MACE-MPA-0 (machine-learned potential) predicts that SrSc2TiO6 (#155) (remark: without LO-TO splitting) has a highest zone-center phonon of 729 cm⁻¹.
PBEsol predicts that Fe5Pt2Ni3 (P4/mmm) (+1% biaxial strain in the (001) plane) has a magnetic moment of 1.62 μB per atom.
PBE gives Ti5NbC3N3 (#156) a density of states within about 0.4 eV of the Fermi level of 0.335 states/eV per atom.
PBE gives RuCu (#123) a volume of 13.2 Å³ per atom.
HSE06@PBE gives KAg2I3 (#63) a calculated band gap of 3.09 eV.
HSE06 predicts that SrHgO2 (#62) has a calculated band gap of 1.58 eV.
CHGNet 0.3.0 (machine-learned potential) gives CsLaNF (#160) (+3% strain along the [11-20] axis, no transverse cell relaxation) an energy relative to the unstrained cell of 4.857 meV/atom and a uniaxial stress, positive in tension of 1.925 GPa.
PBE predicts that BaNi2GePb (#107) has a density of states within about 0.2 eV of the Fermi level of 0.683 states/eV per atom.
PET-OMat-S (machine-learned potential) predicts that MoPt (P-6m2) has a lowest optical phonon at the zone centre (negative if imaginary) of 142.6 cm⁻¹.
PBE gives WMo3S6Se2 (P3m1) a calculated smallest direct gap of 1.023 eV.
GW (G0W0 from PBE) predicts that BaSrTi2O6 (#6) (2 GPa) has a calculated smallest direct gap of 4.101 eV. Measurements on BaSrTi2O6 (alloy, Pm-3m) find a smallest direct gap of 3.96 eV (film, optical transmittance).
PET-OMAD-S (machine-learned potential) gives Pb2GeSi5 (#8) (uniaxial strain ε = -3% along [010]) an energy relative to the unstrained cell of 5.315 meV/atom and a uniaxial stress, positive in tension of -2.411 GPa.